First-principles data

HSE run on Y4CuZn2Ga (R-3m) finished: N(E) within ~0.4 eV of E_F = 0.627 states/eV per atom
GGA-PBEsol run on LaY2In6 (P6/mmm) finished: N(E) within ~0.4 eV of E_F = 0.496 states/eV per atom
optB88-vdW run on V2MoSi (P42/mmc) finished: N(E) within ~0.4 eV of E_F = 0.838 states/eV per atom
HSE06+D3(BJ) run on Ta3WS6Te2 (P1) (remark: doubtful: the cell's symmetry or starting geometry may have kept it from a lower structure) finished: N(E) within ~0.4 eV of E_F = 0.335 states/eV per atom
r2SCAN+SOC run on Pd5Ag7Sn3Sb (Pm), point defect Zn_Ag (site 6 of 7), substitution level 1/14 finished: N(E) within ~0.4 eV of E_F = 0.363 states/eV per atom
vdW-DF run on full-Heusler MnCo2Ge finished: N(E) within ~0.4 eV of E_F = 0.451 states/eV per atom, spin polarisation in the vicinity of the Fermi level = 60.67 %, maximum site-projected spin moment = 3.068 Bohr magnetons; vs experiment: ordered moment = 3.25 μB (for Mn, XMCD)
r²SCAN run on HfNbZn2 (P4/mmm), point defect V_Zn[0], 32 atoms per supercell finished: N(E) within ~0.4 eV of E_F = 0.640 states/eV per atom
optB88-vdW run on Pd2B (Pnnm) finished: N(E) within ~0.4 eV of E_F = 0.271 states/eV per atom
r²SCAN run on ScRhNi4 (F-43m), point defect Co_Ni, substitution level 1/16 finished: N(E) within ~0.4 eV of E_F = 1.117 states/eV per atom, spin polarisation in the vicinity of the Fermi level = -60.36 %, M_tot per cell = 11.88 Bohr magnetons, maximum site-projected spin moment = 2.062 Bohr magnetons
HSE run on Mo2Ir3Pt3 (Pm) finished: N(E) within ~0.4 eV of E_F = 0.678 states/eV per atom
r2SCAN+rVV10 run on Zr2Pt3PdSi4 (P-4m2), point defect Pd_i[0], 40 atoms per supercell finished: N(E) within ~0.4 eV of E_F = 0.382 states/eV per atom
r²SCAN run on Hf2Ge (I4/mcm), point defect Fe_Ge, substitution level 1/8 finished: N(E) within ~0.4 eV of E_F = 0.711 states/eV per atom